When NiPd₃ (space group Cmmm) is calculated with HSE06 (remark: without LO-TO splitting), the highest optical phonon frequency at Γ is 247 1/cm. When Mg₄Te₂I₃Br (space group Cm) is calculated with r2SCAN+D3(BJ)-ATM (remark: without LO-TO splitting), the highest optical phonon frequency at Γ is 294 1/cm. We ran PBEsol on La₂CoAuC (space group P4/mmm) (remark: without LO-TO splitting) and found that its highest optical phonon frequency at Γ is 767 1/cm. When Pb₂VO₄ (space group I4/mmm) is calculated with MACE-MPA-0 (machine-learned potential) (remark: without LO-TO splitting), the highest optical phonon frequency at Γ is 454 1/cm. When Y₃SnN (space group Pm3̄m) is calculated with SevenNet-l3i5 (machine-learned potential) (remark: without LO-TO splitting), the highest optical phonon frequency at Γ is 302 1/cm. When TaRuFeTl (space group F4̄3m) is calculated with MACE-MPA-0 (machine-learned potential) (remark: without LO-TO splitting), the highest optical phonon frequency at Γ is 187 1/cm. When AlCo₂Cu₅ (space group C2/m) is calculated with EAM (force field) (remark: without LO-TO splitting), the highest optical phonon frequency at Γ is 312 1/cm. When orthoenstatite-type MgGeO₃ (biaxial ε_∥ = -1.5%, (001) plane) is calculated with HSE06 (remark: without LO-TO splitting), the highest optical phonon frequency at Γ is 938 1/cm. In experiments on unstrained MgGeO3 (Pbca), the highest zone-centre phonon is 903 cm⁻¹ (powder, micro-Raman spectroscopy). When InGaBi₂ (space group Pmm2) is calculated with PET-OMat-S (machine-learned potential) (remark: doubtful: it relaxed to a cell whose proportions differ from the given one's by over 8%; without LO-TO splitting), the highest optical phonon frequency at Γ is 116 1/cm. When Tl₃SbF₆ (space group R3) is calculated with SevenNet-l3i5 (machine-learned potential) (remark: without LO-TO splitting), the highest optical phonon frequency at Γ is 471 1/cm. When Tl₃AgH₄ (space group Imm2) is calculated with PET-OMat-S (machine-learned potential) (remark: without LO-TO splitting), the highest optical phonon frequency at Γ is 1179 1/cm. We ran MACE-MPA-0 (machine-learned potential) on Fe₃RhNi₈ (space group C2/m) (remark: without LO-TO splitting) and found that its highest optical phonon frequency at Γ is 281 1/cm. When Mg₂SnS₂Te (space group I4/mmm) is calculated with PET-MAD-S 1.6 (machine-learned potential) (remark: without LO-TO splitting), the highest optical phonon frequency at Γ is 334 1/cm. When Ga₄PAsSb₂ (space group Cm) is calculated with PET-OMat-S (machine-learned potential) (remark: without LO-TO splitting), the highest optical phonon frequency at Γ is 325 1/cm. When KBaAs (space group P-62m) is calculated with N12 (remark: without LO-TO splitting), the highest optical phonon frequency at Γ is 164 1/cm. We ran PBEsol on layered LiCrO2 (space group R-3m) (-1.6% uniaxial strain along [0001]) (remark: not the ground state; without LO-TO splitting) and found that its highest optical phonon frequency at Γ is 570 1/cm. As measured, unstrained LiCrO2 (R-3m) has a highest zone-centre phonon of 589 cm⁻¹ (powder, Raman scattering at ambient conditions). We ran MACE-MPA-0 (machine-learned potential) on double perovskite Pb₂FeMoO₆ (remark: without LO-TO splitting) and found that its highest optical phonon frequency at Γ is 711 1/cm. We ran PET-OMAD-S (machine-learned potential) on Tl2CaPbBr6 (space group Fm-3m) (remark: without LO-TO splitting) and found that its highest optical phonon frequency at Γ is 216 1/cm. We ran PBEsol on HfMoNb (space group P4/nmm) (remark: without LO-TO splitting) and found that its highest optical phonon frequency at Γ is 228 1/cm. When Ag₉InSn₂ (space group P6̄m2) is calculated with PET-OMat-S (machine-learned potential) (remark: without LO-TO splitting), the highest optical phonon frequency at Γ is 151 1/cm. When ZnRh₂Se₄ (space group C2/m) is calculated with SevenNet-l3i5 (machine-learned potential) (remark: without LO-TO splitting), the highest optical phonon frequency at Γ is 210 1/cm. We ran LDA on Co2PtNi (space group Pmmm) (remark: without LO-TO splitting) and found that its highest optical phonon frequency at Γ is 264 1/cm. We ran MACE-MPA-0 (machine-learned potential) on Nb4TiC3 (space group P63/mmc) (remark: without LO-TO splitting) and found that its highest optical phonon frequency at Γ is 631 1/cm. We ran rigid-ion Morse (force field) on ScCr₂AlO₆ (space group R3) (remark: without LO-TO splitting) and found that its highest optical phonon frequency at Γ is 852 1/cm. When CsNaCd₂Sb₂ (space group P3̄m1) is calculated with PBEsol (remark: without LO-TO splitting), the highest optical phonon frequency at Γ is 178 1/cm. We ran MACE-MPA-0 (machine-learned potential) on ZnGa₂GeO₆ (space group P6̄m2) (remark: without LO-TO splitting) and found that its highest optical phonon frequency at Γ is 713 1/cm. We ran PET-MAD-S 1.6 (machine-learned potential) on K₂HfClBr₅ (space group I4mm) (remark: without LO-TO splitting) and found that its highest optical phonon frequency at Γ is 299 1/cm. When PtPd₆Ag (space group P4/mmm) is calculated with PET-OMat-S (machine-learned potential) (remark: without LO-TO splitting), the highest optical phonon frequency at Γ is 204 1/cm. We ran MACE-MPA-0 (machine-learned potential) on Pt5Co2Sn (space group I4/mmm) (remark: without LO-TO splitting) and found that its highest optical phonon frequency at Γ is 217 1/cm. We ran SevenNet-0 (machine-learned potential) on Mo₃Ni₂AgAl₁₅ (space group Cm) (remark: without LO-TO splitting) and found that its highest optical phonon frequency at Γ is 380 1/cm. We ran r2SCAN on Ti7W6O30 (space group P3) (remark: without LO-TO splitting) and found that its highest optical phonon frequency at Γ is 985 1/cm. We ran PBEsol on K₄BeAsP (space group R3m) (remark: without LO-TO splitting) and found that its highest optical phonon frequency at Γ is 824 1/cm.